Relaxed structures from a DFT study of Bi on Se's site in ZnSe (F-43m)

They can include metastable forms and reference structures, such as a clean host or a free molecule. Learned potentials proposed many of the starting structures, and made any amorphous part.

A periodic cell (BiSe26Zn27, charge -1), relaxed in HSE06:
54
Lattice="-8.4998 0 8.4998 0 8.4998 8.4998 -8.4998 8.4998 0" pbc="T T T"
Zn -5.661 2.844 2.835
Zn -8.506 5.679 2.84
Zn -11.325 8.499 2.837
Zn -0.059 2.889 2.895
Zn -5.619 8.449 2.875
Se -4.245 4.258 4.252
Se -7.084 7.057 4.274
Se -9.949 9.907 4.286
Zn -8.498 2.837 5.684
Zn -2.831 2.842 5.664
Zn -11.33 5.664 5.667
Zn -5.677 5.677 5.664
Zn -14.16 8.499 5.669
Zn -8.501 8.498 5.66
Se -12.709 9.906 7.045
Se -7.073 4.275 7.056
Se -9.909 7.072 7.087
Se -4.242 7.082 7.076
Se -7.082 9.915 7.081
Se -9.915 12.757 7.08
Zn -5.596 2.89 8.435
Zn -11.315 2.838 8.499
Zn -14.158 5.679 8.492
Zn -8.495 5.652 8.501
Zn -2.831 5.678 8.507
Zn -0.046 8.447 8.452
Zn -11.336 8.498 8.495
Zn -5.659 8.502 8.493
Zn -8.501 11.344 8.496
Se -9.941 4.276 9.922
Se -12.72 7.056 9.911
Se -7.08 7.08 9.915
Bi -15.58 9.943 9.912
Se -9.916 9.915 9.915
Se -4.244 9.914 9.918
Se -12.717 12.78 9.914
Se -7.081 12.753 9.917
Se -9.943 15.554 9.921
Zn -11.331 5.677 11.321
Zn -8.502 8.502 11.337
Zn -11.348 11.339 11.333
Zn -14.166 14.157 11.331
Se -12.748 15.572 12.748
Se -9.92 7.083 12.755
Se -12.729 9.911 12.766
Se -7.079 9.916 12.752
Se -9.913 12.737 12.752
Se -15.583 12.777 12.778
Zn -14.162 11.337 14.149
Zn -8.487 5.677 14.165
Zn -11.332 8.53 14.165
Se -9.934 9.91 15.565
Se -12.746 12.737 15.582
Se -15.574 15.556 15.554

A periodic cell (BiSe26Zn27, charge +1), relaxed in HSE06:
54
Lattice="-8.4998 0 8.4998 0 8.4998 8.4998 -8.4998 8.4998 0" pbc="T T T"
Zn -2.844 5.661 2.855
Zn -5.544 8.365 2.976
Se -9.816 9.916 4.155
Se -4.242 4.199 4.25
Se -7.094 7.021 4.28
Zn -11.33 5.671 5.665
Zn -5.636 5.661 5.651
Zn -0.028 5.66 5.677
Zn -8.458 8.498 5.673
Zn -2.831 8.47 5.663
Zn -11.335 11.312 5.666
Zn -5.63 11.302 5.695
Se -7.159 4.312 7.02
Se -9.941 7.13 7.061
Se -4.247 7.055 7.083
Se -7.07 9.907 7.089
Se -9.918 12.696 7.077
Se -12.847 9.92 7.183
Zn -5.581 3.207 8.404
Zn -0.123 8.368 8.357
Zn -8.514 5.749 8.48
Zn -2.817 5.661 8.469
Zn -11.33 8.502 8.54
Zn -5.657 8.49 8.492
Zn -8.488 11.316 8.509
Zn -2.851 11.302 8.469
Zn -5.667 14.138 8.502
Se -9.962 4.301 9.842
Se -12.726 7.032 9.909
Se -7.078 7.091 9.918
Bi -15.572 9.787 9.905
Se -9.91 9.908 9.927
Se -4.251 9.908 9.906
Se -7.081 12.729 9.915
Se -9.937 15.529 9.92
Se -12.691 12.806 9.991
Zn -8.504 8.492 11.338
Zn -2.833 8.5 11.288
Zn -5.676 11.317 11.32
Zn -8.497 14.138 11.326
Zn -8.591 3.204 11.444
Zn -5.641 5.751 11.352
Zn -11.308 11.304 11.362
Se -9.912 7.054 12.746
Se -7.09 9.908 12.744
Se -12.706 9.899 12.79
Se -15.497 12.808 12.811
Se -9.921 12.751 12.755
Se -12.718 15.634 12.776
Zn -8.528 11.305 14.138
Zn -5.704 8.502 14.161
Se -9.953 9.899 15.538
Se -12.736 12.751 15.58
Se -15.569 15.522 15.551

A periodic cell (BiSe26Zn27, charge +1), relaxed in HSE06:
54
Lattice="-8.4998 0 8.4998 0 8.4998 8.4998 -8.4998 8.4998 0" pbc="T T T"
Zn -2.844 5.648 2.846
Zn -5.526 8.393 2.986
Se -9.863 9.915 4.203
Se -4.243 4.202 4.252
Se -7.084 7.035 4.271
Zn -5.646 5.649 5.651
Zn -11.33 5.681 5.666
Zn -2.83 8.449 5.664
Zn -8.462 8.508 5.664
Zn -11.334 11.31 5.666
Zn -5.634 11.306 5.694
Zn -8.515 14.148 5.677
Se -7.151 4.297 7.041
Se -4.249 7.043 7.085
Se -9.939 7.137 7.062
Se -12.799 9.918 7.136
Se -7.067 9.907 7.084
Se -9.916 12.701 7.079
Zn -0.144 8.397 8.34
Zn -5.538 3.149 8.36
Zn -8.516 5.757 8.479
Zn -11.338 8.51 8.536
Zn -5.653 8.493 8.488
Zn -8.492 11.312 8.505
Zn -2.854 11.307 8.472
Zn -5.67 14.141 8.509
Zn -11.316 14.151 8.48
Se -9.946 4.288 9.848
Se -12.731 7.04 9.918
Se -7.079 7.1 9.917
Bi -15.571 9.823 9.913
Se -9.915 9.908 9.929
Se -4.246 9.908 9.904
Se -7.081 12.721 9.915
Se -9.926 15.543 9.916
Se -12.711 12.791 9.982
Zn -8.508 8.494 11.342
Zn -2.826 8.511 11.296
Zn -5.671 11.314 11.324
Zn -8.489 14.141 11.323
Zn -5.643 5.758 11.351
Zn -11.309 11.307 11.359
Zn -8.639 3.148 11.479
Se -9.91 7.041 12.745
Se -7.092 9.908 12.748
Se -12.694 9.903 12.802
Se -15.507 12.788 12.786
Se -9.92 12.759 12.752
Se -12.721 15.637 12.773
Zn -8.524 11.31 14.137
Zn -5.698 8.512 14.168
Se -9.966 9.907 15.526
Se -12.74 12.758 15.579
Se -15.575 15.536 15.563

A periodic cell (BiSe26Zn27, charge +2, net moment 3 μB), relaxed in HSE06:
54
Lattice="-8.4998 0 8.4998 0 8.4998 8.4998 -8.4998 8.4998 0" pbc="T T T"
Zn -5.662 2.833 2.834
Zn -2.836 5.679 2.849
Zn -0.272 3.112 3.106
Zn -5.394 8.232 3.101
Se -4.247 4.251 4.248
Se -7.124 7.065 4.265
Se -9.934 9.874 4.273
Zn -2.831 2.866 5.665
Zn -11.331 5.67 5.665
Zn -5.648 5.679 5.66
Zn -0.015 5.678 5.669
Zn -8.487 8.514 5.72
Zn -2.832 8.498 5.664
Zn -5.675 11.322 5.716
Se -7.12 4.27 7.055
Se -9.914 7.073 7.08
Se -4.243 7.081 7.08
Se -12.723 9.874 7.061
Se -7.078 9.911 7.104
Se -9.912 12.749 7.084
Zn -5.39 3.113 8.225
Zn -0.268 8.233 8.229
Zn -8.486 5.717 8.509
Zn -2.826 5.678 8.48
Zn -11.276 8.514 8.508
Zn -5.664 8.499 8.499
Zn -8.499 11.333 8.498
Zn -2.881 11.322 8.508
Zn -5.678 14.116 8.511
Se -9.941 4.27 9.875
Se -12.731 7.064 9.87
Se -7.079 7.096 9.916
Se -9.893 9.911 9.918
Se -4.266 9.911 9.915
Bi -15.584 9.95 9.912
Se -7.08 12.72 9.916
Se -12.719 12.769 9.958
Se -9.93 15.562 9.962
Zn -5.675 5.717 11.323
Zn -8.497 8.498 11.332
Zn -2.885 8.514 11.324
Zn -11.28 11.322 11.322
Zn -8.483 14.116 11.319
Se -7.081 9.911 12.729
Se -9.917 7.081 12.753
Se -12.73 9.955 12.766
Se -15.54 12.767 12.777
Se -9.914 12.75 12.752
Se -12.744 15.574 12.752
Zn -5.674 8.514 14.111
Zn -8.486 11.323 14.116
Se -9.932 9.954 15.564
Se -12.744 12.75 15.58
Se -15.536 15.563 15.566

A periodic cell (BiSe26Zn27, charge +3), relaxed in DD-RSH-CAM with forces of up to 0.10 eV/Å left:
54
Lattice="-8.4998 0 8.4998 0 8.4998 8.4998 -8.4998 8.4998 0" pbc="T T T"
Zn -5.531 5.526 0.139
Zn -8.447 5.666 2.816
Zn -2.892 0.057 2.859
Zn -5.648 2.8 2.874
Zn -2.662 5.488 2.912
Zn -0.243 3.116 3.275
Se -7.087 7.19 4.14
Se -4.251 4.22 4.31
Se -9.967 9.884 4.384
Zn -5.683 5.807 5.545
Zn -2.999 8.48 5.52
Zn -2.768 2.959 5.71
Zn -11.313 5.672 5.681
Zn -8.432 8.491 5.725
Zn -5.637 11.285 5.722
Zn -8.58 14.158 5.765
Se -7.189 4.405 6.91
Se -9.904 7.089 7.078
Se -4.258 7.077 7.081
Se -7.06 9.911 7.115
Se -9.917 12.758 7.243
Se -12.895 9.847 7.359
Zn -5.332 3.558 8.035
Zn -0.637 8.284 8.015
Zn -8.496 5.726 8.53
Zn -5.657 8.497 8.513
Zn -2.87 11.325 8.519
Zn -2.856 5.749 8.591
Zn -11.216 8.405 8.626
Zn -8.446 11.289 8.562
Bi -15.146 9.43 9.003
Se -9.778 4.11 9.889
Se -7.089 7.103 9.931
Se -4.257 9.921 9.924
Se -12.526 6.871 9.984
Se -9.883 9.9 9.965
Se -7.054 12.711 9.968
Se -12.769 12.798 10.004
Se -9.894 15.667 9.966
Zn -13.977 8.347 11.239
Zn -11.294 11.314 11.333
Zn -5.709 5.762 11.376
Zn -8.488 8.482 11.374
Se -12.838 9.945 12.633
Se -9.934 12.809 12.69
Se -9.893 7.061 12.81
Se -7.073 9.894 12.784
Se -12.736 15.599 12.792
Se -15.531 12.833 12.907
Zn -5.668 8.501 14.132
Zn -8.518 11.356 14.051
Se -10.121 10.023 15.341
Se -12.725 12.743 15.572
Se -15.466 15.658 15.844

A periodic cell (BiSe26Zn27, charge +2, net moment 1 μB), relaxed in DD-RSH-CAM:
54
Lattice="-8.4998 0 8.4998 0 8.4998 8.4998 -8.4998 8.4998 0" pbc="T T T"
Zn -2.85 5.652 2.841
Zn -0.276 3.233 3.099
Zn -5.445 8.393 3.067
Se -9.849 9.864 4.186
Se -4.24 4.199 4.251
Se -7.077 7.056 4.258
Zn -5.648 5.65 5.644
Zn -11.331 5.671 5.661
Zn -2.835 8.426 5.657
Zn -8.447 8.484 5.702
Zn -11.331 11.305 5.664
Zn -5.641 11.305 5.723
Zn -8.511 14.149 5.679
Se -7.162 4.274 7.033
Se -4.25 7.037 7.088
Se -9.931 7.108 7.067
Se -12.813 9.866 7.147
Se -7.07 9.903 7.095
Se -9.915 12.699 7.077
Zn -5.408 3.236 8.217
Zn -0.244 8.395 8.235
Zn -8.501 5.736 8.491
Zn -11.296 8.487 8.548
Zn -5.658 8.484 8.491
Zn -8.485 11.315 8.508
Zn -2.894 11.311 8.471
Zn -5.683 14.149 8.52
Zn -11.308 14.152 8.483
Se -9.952 4.268 9.833
Se -12.745 7.065 9.92
Se -7.08 7.086 9.911
Bi -15.569 9.728 9.9
Se -9.899 9.904 9.922
Se -4.26 9.905 9.902
Se -7.08 12.731 9.913
Se -9.908 15.572 9.909
Se -12.715 12.762 9.985
Zn -5.663 5.733 11.33
Zn -8.502 8.485 11.332
Zn -2.869 8.49 11.281
Zn -11.274 11.305 11.35
Zn -5.674 11.317 11.317
Zn -8.472 14.15 11.309
Se -9.906 7.037 12.739
Se -7.09 9.905 12.73
Se -9.911 12.783 12.729
Se -12.671 9.945 12.823
Se -15.505 12.76 12.78
Se -12.734 15.604 12.756
Zn -5.71 8.49 14.121
Zn -8.521 11.314 14.094
Se -10.001 9.957 15.488
Se -12.759 12.783 15.586
Se -15.58 15.564 15.575

A periodic cell (BiSe26Zn27, charge +1, net moment 2 μB), relaxed in DD-RSH-CAM:
54
Lattice="-8.4998 0 8.4998 0 8.4998 8.4998 -8.4998 8.4998 0" pbc="T T T"
Zn -5.675 5.667 0.021
Zn -5.666 2.835 2.83
Zn -8.475 5.668 2.821
Zn -2.841 5.665 2.838
Zn -0.222 3.054 3.04
Zn -5.476 8.433 3.032
Se -4.241 4.232 4.254
Se -7.08 7.068 4.268
Se -9.926 9.86 4.266
Zn -11.33 5.668 5.666
Zn -5.656 5.664 5.657
Zn -2.832 8.444 5.664
Zn -8.469 8.488 5.699
Zn -11.328 11.335 5.668
Zn -5.653 11.324 5.709
Zn -8.497 14.161 5.676
Se -7.127 4.269 7.048
Se -9.918 7.08 7.08
Se -4.25 7.053 7.094
Se -12.731 9.861 7.07
Se -7.076 9.911 7.098
Se -9.913 12.734 7.084
Zn -5.465 3.053 8.27
Zn -0.204 8.436 8.281
Zn -8.494 5.703 8.502
Zn -11.3 8.488 8.529
Zn -5.66 8.496 8.497
Zn -8.492 11.332 8.504
Zn -2.879 11.332 8.489
Zn -11.318 14.163 8.499
Se -9.944 4.265 9.872
Se -12.735 7.073 9.92
Se -7.08 7.088 9.916
Bi -15.572 9.844 9.923
Se -9.9 9.912 9.92
Se -4.258 9.912 9.914
Se -7.079 12.738 9.917
Se -9.912 15.581 9.919
Se -12.728 12.751 9.954
Zn -5.67 5.699 11.325
Zn -8.501 8.496 11.336
Zn -2.862 8.492 11.308
Zn -11.289 11.324 11.343
Se -9.903 7.052 12.745
Se -7.082 9.912 12.736
Se -9.907 12.777 12.735
Se -12.744 15.575 12.749
Se -12.667 9.956 12.83
Se -15.539 12.753 12.771
Zn -5.686 8.492 14.131
Zn -8.508 11.332 14.115
Se -9.998 9.968 15.497
Se -12.759 12.777 15.59
Se -15.573 15.576 15.577

A periodic cell (BiSe26Zn27, charge -1), relaxed in DD-RSH-CAM:
54
Lattice="-8.4998 0 8.4998 0 8.4998 8.4998 -8.4998 8.4998 0" pbc="T T T"
Zn -5.661 2.844 2.835
Zn -8.506 5.679 2.84
Zn -11.325 8.499 2.837
Zn -0.059 2.889 2.895
Zn -5.619 8.449 2.875
Se -4.245 4.258 4.252
Se -7.084 7.057 4.274
Se -9.949 9.907 4.286
Zn -8.498 2.837 5.684
Zn -2.831 2.842 5.664
Zn -11.33 5.664 5.667
Zn -5.677 5.677 5.664
Zn -14.16 8.499 5.669
Zn -8.501 8.498 5.66
Se -12.709 9.906 7.045
Se -7.073 4.275 7.056
Se -9.909 7.072 7.087
Se -4.242 7.082 7.076
Se -7.082 9.915 7.081
Se -9.915 12.757 7.08
Zn -5.596 2.89 8.435
Zn -11.315 2.838 8.499
Zn -14.158 5.679 8.492
Zn -8.495 5.652 8.501
Zn -2.831 5.678 8.507
Zn -0.046 8.447 8.452
Zn -11.336 8.498 8.495
Zn -5.659 8.502 8.493
Zn -8.501 11.344 8.496
Se -9.941 4.276 9.922
Se -12.72 7.056 9.911
Se -7.08 7.08 9.915
Bi -15.58 9.943 9.912
Se -9.916 9.915 9.915
Se -4.244 9.914 9.918
Se -12.717 12.78 9.914
Se -7.081 12.753 9.917
Se -9.943 15.554 9.921
Zn -11.331 5.677 11.321
Zn -8.502 8.502 11.337
Zn -11.348 11.339 11.333
Zn -14.166 14.157 11.331
Se -12.748 15.572 12.748
Se -9.92 7.083 12.755
Se -12.729 9.911 12.766
Se -7.079 9.916 12.752
Se -9.913 12.737 12.752
Se -15.583 12.777 12.778
Zn -14.162 11.337 14.149
Zn -8.487 5.677 14.165
Zn -11.332 8.53 14.165
Se -9.934 9.91 15.565
Se -12.746 12.737 15.582
Se -15.574 15.556 15.554

A periodic cell (BiSe26Zn27, charge +1), relaxed in DD-RSH-CAM:
54
Lattice="-8.4998 0 8.4998 0 8.4998 8.4998 -8.4998 8.4998 0" pbc="T T T"
Zn -2.84 5.645 2.85
Zn -5.538 8.36 2.981
Se -9.794 9.926 4.132
Se -4.237 4.191 4.256
Se -7.086 7.019 4.28
Zn -5.639 5.646 5.655
Zn -11.329 5.674 5.666
Zn -8.453 8.504 5.662
Zn -2.831 8.465 5.663
Zn -11.335 11.284 5.666
Zn -5.629 11.298 5.694
Zn -8.523 14.143 5.672
Se -7.173 4.313 7.027
Se -4.246 7.048 7.081
Se -9.952 7.157 7.053
Se -7.069 9.906 7.088
Se -9.924 12.689 7.072
Se -12.872 9.931 7.208
Zn -5.595 3.228 8.42
Zn -0.128 8.361 8.352
Zn -8.525 5.765 8.47
Zn -11.342 8.508 8.547
Zn -5.655 8.487 8.491
Zn -8.488 11.315 8.508
Zn -2.85 11.297 8.468
Zn -11.32 14.146 8.474
Zn -5.669 14.14 8.505
Se -9.956 4.302 9.828
Se -12.726 7.027 9.918
Se -7.078 7.089 9.917
Bi -15.567 9.786 9.903
Se -9.91 9.908 9.927
Se -4.25 9.908 9.905
Se -7.081 12.731 9.915
Se -9.937 15.526 9.913
Se -12.697 12.809 10.005
Zn -8.505 8.488 11.34
Zn -2.822 8.506 11.283
Zn -5.675 11.316 11.321
Zn -8.494 14.14 11.324
Zn -8.581 3.225 11.431
Zn -5.63 5.767 11.361
Zn -11.311 11.299 11.362
Se -9.914 7.047 12.747
Se -7.091 9.908 12.745
Se -12.711 9.896 12.787
Se -15.482 12.807 12.802
Se -9.921 12.751 12.752
Se -12.707 15.659 12.785
Zn -8.529 11.302 14.14
Zn -5.709 8.507 14.172
Se -9.95 9.896 15.541
Se -15.577 15.517 15.55
Se -12.737 12.752 15.581

A periodic cell (BiSe26Zn27, charge +1), relaxed in DD-RSH-CAM:
54
Lattice="-8.4998 0 8.4998 0 8.4998 8.4998 -8.4998 8.4998 0" pbc="T T T"
Zn -2.844 5.636 2.843
Zn -5.507 8.386 3.004
Se -9.857 9.922 4.196
Se -4.24 4.194 4.254
Se -7.085 7.034 4.269
Zn -5.649 5.639 5.649
Zn -11.33 5.687 5.666
Zn -2.83 8.433 5.663
Zn -8.459 8.513 5.657
Zn -11.334 11.287 5.667
Zn -5.63 11.308 5.697
Zn -8.51 14.136 5.678
Se -7.166 4.303 7.04
Se -4.248 7.032 7.085
Se -9.944 7.154 7.059
Se -12.808 9.926 7.145
Se -7.064 9.907 7.084
Se -9.918 12.693 7.077
Zn -0.162 8.391 8.321
Zn -5.549 3.163 8.369
Zn -8.523 5.776 8.473
Zn -11.347 8.516 8.54
Zn -5.648 8.488 8.484
Zn -8.492 11.307 8.505
Zn -2.857 11.309 8.468
Zn -11.313 14.14 8.483
Zn -5.672 14.138 8.512
Se -9.944 4.292 9.833
Se -12.732 7.036 9.918
Se -7.079 7.107 9.917
Bi -15.569 9.801 9.913
Se -9.915 9.908 9.933
Se -4.245 9.908 9.9
Se -7.081 12.716 9.915
Se -9.922 15.542 9.917
Se -12.712 12.795 9.996
Zn -8.512 8.489 11.346
Zn -2.819 8.517 11.293
Zn -5.671 11.308 11.325
Zn -8.486 14.138 11.322
Zn -5.637 5.776 11.358
Zn -11.306 11.309 11.363
Zn -8.631 3.156 11.469
Se -9.909 7.029 12.745
Se -7.096 9.909 12.749
Se -12.686 9.908 12.81
Se -15.493 12.791 12.784
Se -9.921 12.768 12.752
Se -12.718 15.653 12.777
Zn -8.527 11.314 14.134
Zn -5.701 8.518 14.176
Se -9.974 9.913 15.517
Se -12.739 12.768 15.578
Se -15.574 15.534 15.565

A periodic cell (BiSe26Zn27, charge +2, net moment 3 μB), relaxed in DD-RSH-CAM:
54
Lattice="-8.4998 0 8.4998 0 8.4998 8.4998 -8.4998 8.4998 0" pbc="T T T"
Zn -5.662 2.833 2.834
Zn -2.836 5.678 2.842
Zn -0.283 3.123 3.117
Zn -5.385 8.223 3.109
Se -4.247 4.253 4.249
Se -7.132 7.067 4.263
Se -9.933 9.866 4.272
Zn -2.831 2.86 5.665
Zn -11.331 5.669 5.665
Zn -5.654 5.678 5.66
Zn -0.009 5.677 5.669
Zn -8.486 8.512 5.723
Zn -5.673 11.322 5.719
Se -7.127 4.27 7.056
Se -9.916 7.073 7.078
Se -4.242 7.081 7.078
Se -12.724 9.866 7.062
Se -7.078 9.912 7.106
Se -9.913 12.752 7.083
Zn -5.379 3.123 8.214
Zn -0.277 8.223 8.22
Zn -8.486 5.719 8.508
Zn -2.827 5.677 8.486
Zn -11.272 8.512 8.508
Zn -5.663 8.497 8.499
Zn -8.499 11.332 8.497
Zn -2.884 11.322 8.507
Zn -5.677 14.112 8.51
Se -9.94 4.269 9.867
Se -12.732 7.066 9.862
Se -7.079 7.097 9.916
Se -9.891 9.912 9.918
Se -4.268 9.911 9.915
Bi -15.584 9.951 9.912
Se -7.08 12.719 9.916
Se -12.72 12.769 9.966
Se -9.929 15.564 9.97
Zn -5.675 5.72 11.323
Zn -8.498 8.497 11.333
Zn -2.888 8.513 11.324
Zn -11.276 11.322 11.324
Zn -8.483 14.112 11.32
Se -7.081 9.912 12.727
Se -9.919 7.081 12.755
Se -12.732 9.962 12.764
Se -15.532 12.767 12.776
Se -9.916 12.752 12.753
Se -12.743 15.573 12.753
Zn -5.674 8.512 14.108
Zn -8.487 11.323 14.113
Zn -11.332 8.504 14.164
Se -9.93 9.962 15.565
Se -12.743 12.752 15.579
Se -15.529 15.565 15.567

A periodic cell (BiSe26Zn27, net moment 1 μB), relaxed in HSE06 with forces of up to 0.11 eV/Å left:
54
Lattice="-8.4998 0 8.4998 0 8.4998 8.4998 -8.4998 8.4998 0" pbc="T T T"
Zn -5.654 5.652 0.005
Zn -2.813 0.004 2.816
Zn -5.663 2.836 2.833
Zn -2.836 5.663 2.845
Zn -5.595 8.394 2.928
Se -9.888 9.927 4.23
Se -4.246 4.23 4.264
Se -7.102 7.032 4.286
Zn -11.333 5.664 5.668
Zn -5.662 5.663 5.669
Zn -0.017 5.664 5.676
Zn -8.489 8.507 5.667
Zn -2.834 8.49 5.673
Zn -11.332 11.317 5.668
Zn -5.648 11.316 5.681
Se -7.138 4.284 7.048
Se -9.929 7.106 7.071
Se -4.254 7.064 7.09
Se -12.773 9.912 7.105
Se -7.081 9.912 7.093
Se -9.927 12.728 7.086
Zn -5.602 3.03 8.408
Zn -0.052 8.399 8.393
Zn -8.52 5.708 8.503
Zn -11.344 8.496 8.524
Zn -5.659 8.505 8.501
Zn -8.501 11.336 8.506
Zn -2.82 11.318 8.498
Zn -11.333 14.165 8.502
Se -9.947 4.287 9.897
Se -12.723 7.036 9.922
Se -7.082 7.089 9.92
Bi -15.598 9.852 9.925
Se -9.923 9.911 9.921
Se -4.24 9.913 9.92
Se -7.081 12.74 9.92
Se -12.727 12.776 9.946
Se -9.935 15.544 9.913
Zn -5.654 5.707 11.343
Zn -8.508 8.501 11.339
Zn -11.344 11.313 11.345
Zn -8.51 14.156 11.33
Zn -8.534 3.037 11.399
Se -7.082 9.91 12.745
Se -9.916 7.067 12.754
Se -12.725 9.892 12.784
Se -9.926 12.736 12.75
Se -15.535 12.798 12.805
Se -12.729 15.606 12.761
Zn -5.679 8.498 14.162
Zn -8.523 11.31 14.152
Se -15.558 15.523 15.547
Se -9.939 9.895 15.56
Se -12.735 12.735 15.586

A periodic cell (BiSe26Zn27, net moment 1 μB), relaxed in DD-RSH-CAM with forces of up to 0.11 eV/Å left:
54
Lattice="-8.4998 0 8.4998 0 8.4998 8.4998 -8.4998 8.4998 0" pbc="T T T"
Zn -5.653 5.649 0.005
Zn -2.801 0.012 2.814
Zn -5.664 2.833 2.834
Zn -2.836 5.66 2.855
Zn -5.582 8.385 2.944
Se -9.877 9.939 4.225
Se -4.25 4.229 4.267
Se -7.103 7.03 4.289
Zn -5.665 5.659 5.672
Zn -0.019 5.657 5.676
Zn -8.49 8.509 5.665
Zn -2.837 8.483 5.674
Zn -11.331 11.31 5.669
Zn -5.645 11.315 5.686
Se -7.149 4.289 7.041
Se -9.936 7.112 7.072
Se -4.256 7.065 7.09
Se -12.78 9.917 7.107
Se -7.08 9.912 7.092
Se -9.926 12.726 7.088
Zn -5.612 3.038 8.402
Zn -0.058 8.392 8.369
Zn -8.523 5.714 8.498
Zn -11.351 8.499 8.525
Zn -5.659 8.504 8.501
Zn -8.498 11.331 8.507
Zn -2.815 11.313 8.498
Zn -11.337 14.159 8.504
Se -9.951 4.295 9.894
Se -12.722 7.034 9.926
Se -7.084 7.092 9.919
Bi -15.591 9.836 9.942
Se -9.922 9.91 9.921
Se -4.24 9.914 9.919
Se -7.08 12.741 9.92
Se -9.932 15.546 9.907
Se -12.733 12.774 9.953
Zn -5.655 5.712 11.347
Zn -8.508 8.499 11.341
Zn -11.347 11.305 11.346
Zn -8.508 14.156 11.329
Zn -8.521 3.057 11.398
Se -7.085 9.911 12.746
Se -9.931 12.738 12.744
Se -9.916 7.07 12.759
Se -12.723 9.894 12.791
Se -15.524 12.804 12.814
Se -12.719 15.612 12.754
Zn -8.528 11.31 14.146
Zn -5.676 8.495 14.157
Zn -11.333 14.162 14.167
Se -9.946 9.896 15.549
Se -15.555 15.517 15.54
Se -12.729 12.734 15.59
